{"compound": "vanadium(III) oxychloride", "space_group": "Pmmn, no. 59", "system": "r2SCAN+U+rVV10 relaxed structure", "method": "HISS", "computed minimum direct energy gap [eV]": 4.47, "experiment": "band gap 2.0 eV (orthorhombic layered oxyhalide (FeOCl type), optical absorption)"}
{"compound": "orthorhombic lanthanum rhodate", "system": "based on the r2SCAN crystal structure", "method": "HSE06 hybrid DFT", "computed band gap Eg [eV]": 2.1, "experiment": "band gap 1.35 eV"}
{"compound": "β-ferrous sulfate", "method": "r²SCAN+rVV10", "cohesive energy [eV/atom]": 4.74}
{"compound": "β-K3AlF6", "space_group": "I4/m", "method": "PBE+D3", "a [Å]": 13.383, "c-axis lattice parameter [Å]": 8.647}
{"compound": "BaLa2ZnO5", "space_group": "I4/mcm, no. 140", "method": "DFT-LDA", "remark": "of the electrons alone, at long wavelengths", "index of refraction": 2.21, "refractive index anisotropy (Δn)": 0.0307}
{"compound": "beta-uranium trioxide", "method": "PBE0", "enthalpy of formation [eV/atom]": -3.2, "experiment": "formation enthalpy -1220 kJ/mol (β)"}
{"compound": "rutile tin dioxide", "method": "revPBE+D3", "isotropic shear modulus [GPa]": 83.6, "Young's modulus of a randomly oriented polycrystal [GPa]": 217, "isotropic Poisson ratio ν": 0.299, "second-order elastic constant C11 [GPa]": 215, "second-order elastic constant C12 [GPa]": 157, "second-order elastic constant C13 [GPa]": 133, "experiment": "shear modulus 101.8 GPa (single crystal, average of measured elastic constants), Young's modulus 263 GPa (298 K), Poisson's ratio 0.29 (single crystal, Voigt-Reuss-Hill average of ultrasonic elastic constants), C11 261.7 GPa (single crystal), C12 177.2 GPa (cassiterite (rutile structure), 298 K), C13 155.5 GPa (single crystal)"}
{"compound": "C16 Zr2Ni", "space_group": "I4/mcm, no. 140", "method": "r²SCAN+rVV10", "a [Å]": 6.456, "c-axis lattice parameter [Å]": 5.219, "experiment": "a = 6.49, c = 5.252 Å"}
{"compound": "scheelite-type barium molybdate", "space_group": "I41/a, no. 88", "method": "HSE06+D3", "remark": "the highest of several in any direction", "zone-centre longitudinal optic mode frequency [cm-1]": 946}
{"compound": "lanthanum nickel carbide", "space_group": "Amm2, no. 38", "method": "MS2", "a [Å]": 3.976, "length of lattice vector b [Å]": 4.493, "c-axis lattice parameter [Å]": 6.133, "experiment": "a = 3.96, b = 4.564, c = 6.203 Å (orthorhombic Amm2, powder XRD, on the paper's own axes)"}
{"compound": "C15 HfV2", "space_group": "Fd-3m, no. 227", "method": "DFT (PBE)", "a [Å]": 7.319, "experiment": "a = 7.382 Å (polycrystal, 295 K, powder X-ray diffraction)"}
{"compound": "chalcopyrite copper gallium diselenide", "method": "r²SCAN+D3", "longitudinal sound velocity [km s⁻¹]": 4.54, "speed of sound (shear) [km s⁻¹]": 2.40, "ΘD [K]": 284, "experiment": "Debye temperature 275 K (chalcopyrite)"}
{"compound": "chalcopyrite lithium indium telluride", "space_group": "I-42d, no. 122", "method": "HSEsol", "computed minimum direct energy gap [eV]": 2.31, "experiment": "band gap 1.5 eV (tetragonal, direct)"}
{"compound": "TiMn2", "space_group": "P63/mmc, no. 194", "method": "optB86b-vdW", "enthalpy of formation [eV/atom]": -0.3, "experiment": "formation enthalpy -86.75 kJ/mol (298 K, drop calorimetry)"}
{"compound": "gadolinium aluminate perovskite", "space_group": "Pnma, no. 62", "method": "optB86b-vdW", "isotropic shear modulus [GPa]": 115, "Young's modulus of a randomly oriented polycrystal [GPa]": 288, "isotropic Poisson ratio ν": 0.252, "second-order elastic constant C11 [GPa]": 290, "second-order elastic constant C12 [GPa]": 120, "second-order elastic constant C13 [GPa]": 120, "experiment": "shear modulus 120 GPa (perovskite, isotropic aggregate value)"}
{"compound": "Bi12TiO20", "space_group": "I23", "method": "DFT-LDA", "second-order elastic constant C33 [GPa]": 140, "second-order elastic constant C44 [GPa]": 28.2, "second-order elastic constant C66 [GPa]": 28.2, "experiment": "C44 25 GPa (295 K, piezoelectric resonance)"}
{"compound": "YAlO3", "space_group": "Pnma", "method": "DFT-LDA", "remark": "of the electrons alone, at long wavelengths", "index of refraction": 2.03, "refractive index anisotropy (Δn)": 0.0369, "experiment": "refractive index 1.96, size of the birefringence 0.017 (single crystal, at 589 nm)"}
{"compound": "hexagonal chromium disilicide", "method": "revPBE", "a [Å]": 4.425, "c-axis lattice parameter [Å]": 6.387, "experiment": "a = 4.45 Å (C40)"}
{"compound": "layered LiCoO2", "space_group": "R-3m", "method": "vdW-DF2", "remark": "without LO-TO splitting", "top zone-centre optical mode [cm-1]": 550, "experiment": "highest zone-centre phonon 594 cm⁻¹ (powder, Raman mapping)"}
{"compound": "ScNi", "space_group": "Pm-3m, no. 221", "method": "MS2", "V/N [Å³/atom]": 15, "experiment": "volume 15.94 Å³/atom (diffraction)"}
{"compound": "indium niobate", "space_group": "P2/c, no. 13", "method": "r2SCAN meta-GGA", "isotropic shear modulus [GPa]": 68.0, "Young's modulus of a randomly oriented polycrystal [GPa]": 181, "isotropic Poisson ratio ν": 0.334, "second-order elastic constant C11 [GPa]": 269, "second-order elastic constant C12 [GPa]": 151, "second-order elastic constant C13 [GPa]": 154}
{"compound": "orthorhombic antimony trisulfide", "method": "revPBE", "remark": "it relaxed far from the starting structure; from a calculation that gave no moduli", "second-order elastic constant C11 [GPa]": 1.1, "second-order elastic constant C12 [GPa]": 1.0, "second-order elastic constant C13 [GPa]": 1.2, "second-order elastic constant C33 [GPa]": 13.1, "second-order elastic constant C44 [GPa]": 15.8, "second-order elastic constant C66 [GPa]": -0.3}
{"compound": "platinum diarsenide", "space_group": "Pa-3, no. 205", "method": "DFT (PBE)", "V/N [Å³/atom]": 19, "experiment": "volume 17.70 Å³/atom (diffraction)"}
{"compound": "B2 ScIr", "space_group": "Pm-3m, no. 221", "method": "PBE+D3", "enthalpy of formation [eV/atom]": -1.1, "experiment": "formation enthalpy -180 kJ/mol (give or take 0.031, by direct synthesis calorimetry)"}
{"compound": "bismuth niobate", "space_group": "Pnna, no. 52", "method": "r2SCAN meta-GGA", "total (electronic + ionic) dielectric constant": 66, "experiment": "static permittivity 41 (ceramic, sintered at 920 C with ZnO-B2O3 aid, microwave frequency)"}
{"compound": "perovskite potassium zinc fluoride", "method": "BLYP", "second-order elastic constant C33 [GPa]": 108, "second-order elastic constant C44 [GPa]": 31.2, "second-order elastic constant C66 [GPa]": 31.2, "experiment": "C44 38.1 GPa"}
{"compound": "CsCu2I3", "space_group": "Cmcm, no. 63", "method": "vdW-DF-cx", "V/N [Å³/atom]": 33, "experiment": "volume 35.30 Å³/atom (diffraction)"}
{"compound": "AgTe", "space_group": "Pnma", "method": "r²SCANh", "enthalpy of formation [eV/atom]": -0.1}
{"compound": "KGaSnSe4", "space_group": "I222, no. 23", "method": "MS2", "V/N [Å³/atom]": 32}
{"compound": "zinc molybdate", "space_group": "P-1, no. 2", "method": "DFT (PBEsol)", "total (electronic + ionic) dielectric constant": 9, "experiment": "static permittivity 8.67 (ceramic, microwave frequency)"}
{"compound": "Zn4Si2O7(OH)2·H2O", "space_group": "Imm2", "method": "r²SCAN0", "V/N [Å³/atom]": 11, "experiment": "volume 11.46 Å³/atom (70 K, diffraction)"}
{"compound": "inyoite (CaB3O3(OH)5·4H2O)", "method": "PBE+D3", "computed band gap Eg [eV]": 5.3}